Computed values

Calculations on trigonal tin germanide (SnGe3) in #156 (+1.6% (0001) biaxial strain, out-of-plane dimension fixed) with DFT (LDA) yield a D(E) averaged from about 0.2 eV below to about 0.2 eV above EF of 0.063 states/eV per atom, a strain energy of 5.955 meV/atom and an average in-plane normal stress (+ tensile, − compressive) of 2.369 GPa.
Calculations on orthorhombic Pt3Cd3Ga2 intermetallic in #25 with SCAN (remark: doubtful) yield a D(E) averaged from about 0.2 eV below to about 0.2 eV above EF of 0.294 states/eV per atom.
With AM05+U, we obtain for tetragonal copper monoxide (CuO) in #131 a D(E) averaged from about 0.2 eV below to about 0.2 eV above EF of 0.489 states/eV per atom and an average vF of 3.494 10⁵ m/s.
Calculations on tetragonal LaTiO2Se in #123 with DFT-PBE yield a D(E) averaged from about 0.2 eV below to about 0.2 eV above EF of 0.396 states/eV per atom.
Calculations on Hf4Si3Ge in P2/m with rev-vdW-DF2 (remark: doubtful) yield a D(E) averaged from about 0.2 eV below to about 0.2 eV above EF of 0.451 states/eV per atom.
With MS2, we obtain for tetragonal manganese lead germanide (Mn6PbGe) in #123 (remark: not the ground state) a D(E) averaged from about 0.2 eV below to about 0.2 eV above EF of 0.614 states/eV per atom, a spin polarization ratio near the Fermi energy of -60.89 % and a highest spin moment of any atom of 2.904 μB.
With r²SCAN+SOC, we obtain for hexagonal LuPdIn intermetallic in #189 a D(E) averaged from about 0.2 eV below to about 0.2 eV above EF of 0.581 states/eV per atom.
With DFT-PBEsol, we obtain for orthorhombic Au3Ag3Sn2 intermetallic in #25 a D(E) averaged from about 0.2 eV below to about 0.2 eV above EF of 0.309 states/eV per atom.
Calculations on a free-standing 2D crystal of LuTaS2Se2 (-0.5% in-plane biaxial strain) with RPBE yield a D(E) averaged from about 0.2 eV below to about 0.2 eV above EF of 0.107 states/eV per atom, a strain energy of 0.678 meV/atom and a mean in-plane 2D stress (positive = tensile) of -0.361 N/m.
As measured, Co4N (Pm-3m) has an ordered moment of 1.43 μB (film, for Co, 300 K, XMCD). Calculations on gamma′-tetracobalt nitride (+0.8% axial strain in the [111] direction) with DFT (LDA) yield a D(E) averaged from about 0.2 eV below to about 0.2 eV above EF of 1.393 states/eV per atom, a spin polarization ratio near the Fermi energy of -72.99 % and a highest spin moment of any atom of 1.848 μB.
Calculations on tetragonal CoPtAl2 intermetallic in #123 with MS2 yield a D(E) averaged from about 0.2 eV below to about 0.2 eV above EF of 0.286 states/eV per atom and an average vF of 7.111 10⁵ m/s.
With DFT-PBE, we obtain for fcc molybdenum a D(E) averaged from about 0.2 eV below to about 0.2 eV above EF of 1.276 states/eV per atom and an average vF of 5.339 10⁵ m/s.
With DFT (LDA), we obtain for hexagonal zinc germanium dinitride (ZnGeN2) in #187 a D(E) averaged from about 0.2 eV below to about 0.2 eV above EF of 0.320 states/eV per atom.
Calculations on tetragonal hafnium tantalum boride (HfTaB2) in #123 with DFT-PBEsol yield a D(E) averaged from about 0.2 eV below to about 0.2 eV above EF of 0.312 states/eV per atom, an average vF of 7.767 10⁵ m/s, a GH of 137.4 GPa, a VRH Young's modulus of 342.1 GPa, an elastic constant C11 of 391.7 GPa and an elastic constant C12 of 199.1 GPa.
Calculations on trigonal Pb3Ge2Si in #156 with DFT (LDA) yield a D(E) averaged from about 0.2 eV below to about 0.2 eV above EF of 0.088 states/eV per atom.
Calculations on orthorhombic Sn4CSi3 in #25 with DFT (LDA) yield a D(E) averaged from about 0.2 eV below to about 0.2 eV above EF of 0.169 states/eV per atom.
With DFT-PBE, we obtain for orthorhombic AuGa3 intermetallic in #38 ((001) plane strained biaxially by +1.5%) a D(E) averaged from about 0.2 eV below to about 0.2 eV above EF of 0.366 states/eV per atom.
With revPBE, we obtain for tetragonal NiCuAl4 intermetallic in #123 a D(E) averaged from about 0.2 eV below to about 0.2 eV above EF of 0.361 states/eV per atom.
Calculations on MgNiZn in Imma (at 6 GPa) with DFT-PBEsol yield a D(E) averaged from about 0.2 eV below to about 0.2 eV above EF of 0.420 states/eV per atom.
With DFT-PBE, we obtain for a free-standing 2D crystal of CoCrS2Br2 (+0.5% in-plane biaxial strain) (remark: doubtful) a D(E) averaged from about 0.2 eV below to about 0.2 eV above EF of 0.208 states/eV per atom and a spin polarization ratio near the Fermi energy of 41.53 %.
With SCAN, we obtain for tetragonal Co2GeSi in #123 (using the Ru2GeSi cell parameters) a D(E) averaged from about 0.2 eV below to about 0.2 eV above EF of 0.315 states/eV per atom, an average vF of 6.013 10⁵ m/s, a spin polarization ratio near the Fermi energy of 10.20 % and a highest spin moment of any atom of 0.993 μB.
Calculations on hcp scandium ((10-10) plane strained biaxially by +1.5%) with DFT-r2SCAN yield a D(E) averaged from about 0.2 eV below to about 0.2 eV above EF of 2.003 states/eV per atom, an average vF of 2.281 10⁵ m/s, a strain energy of 3.626 meV/atom and an average in-plane normal stress (+ tensile, − compressive) of 1.456 GPa.
Calculations on orthorhombic hafnium zirconium nitride (Hf3ZrN2) in #38 (-2.4% axial strain in the [001] direction) with DFT-PBEsol yield a D(E) averaged from about 0.2 eV below to about 0.2 eV above EF of 0.436 states/eV per atom, a strain energy of 9.523 meV/atom and a tension-positive uniaxial stress of -8.477 GPa.
With revTPSS, we obtain for rhombohedral bismuth ruthenium aluminum oxide (BiRu2AlO6) in #146 a D(E) averaged from about 0.2 eV below to about 0.2 eV above EF of 0.847 states/eV per atom.
Calculations on monoclinic CoAuBi4 intermetallic in #12 with DFT-PBE yield a D(E) averaged from about 0.2 eV below to about 0.2 eV above EF of 0.605 states/eV per atom.
With DFT-PBEsol, we obtain for Cr3Si in Fm-3m (+3% biaxial strain in the (110) plane, other dimensions held) (remark: doubtful) a D(E) averaged from about 0.2 eV below to about 0.2 eV above EF of 0.806 states/eV per atom, an average vF of 2.392 10⁵ m/s, a spin polarization ratio near the Fermi energy of -25.01 %, a highest spin moment of any atom of 1.184 μB, a strain energy of 26.36 meV/atom and an average in-plane normal stress (+ tensile, − compressive) of 12.15 GPa.
Calculations on ZrOHCl in Pmm2 with PW91 yield a D(E) averaged from about 0.2 eV below to about 0.2 eV above EF of 0.581 states/eV per atom and an average vF of 2.170 10⁵ m/s.
With r²SCAN+SOC, we obtain for a sheet of TiSe2 a D(E) averaged from about 0.2 eV below to about 0.2 eV above EF of 0.176 states/eV per atom.
Calculations on Ti2CSi in R-3m (at 2 GPa) with DFT-PBE yield a D(E) averaged from about 0.2 eV below to about 0.2 eV above EF of 0.464 states/eV per atom and an average vF of 3.945 10⁵ m/s.
Calculations on cubic zirconium(III) nitride (ZrN) in #225 (using the TiN cell parameters) with DFT-PBE yield a D(E) averaged from about 0.2 eV below to about 0.2 eV above EF of 0.263 states/eV per atom and an average vF of 12.05 10⁵ m/s.
With DFT-PBEsol, we obtain for monoclinic Ni2GeSi in #11 (+1.2% axial strain in the [100] direction) a D(E) averaged from about 0.2 eV below to about 0.2 eV above EF of 0.294 states/eV per atom and a tension-positive uniaxial stress of 2.235 GPa.
With WC, we obtain for a free-standing 2D crystal of Mo2ReS5Se (-1% uniaxial strain along the shortest lattice vector) a D(E) averaged from about 0.2 eV below to about 0.2 eV above EF of 0.497 states/eV per atom.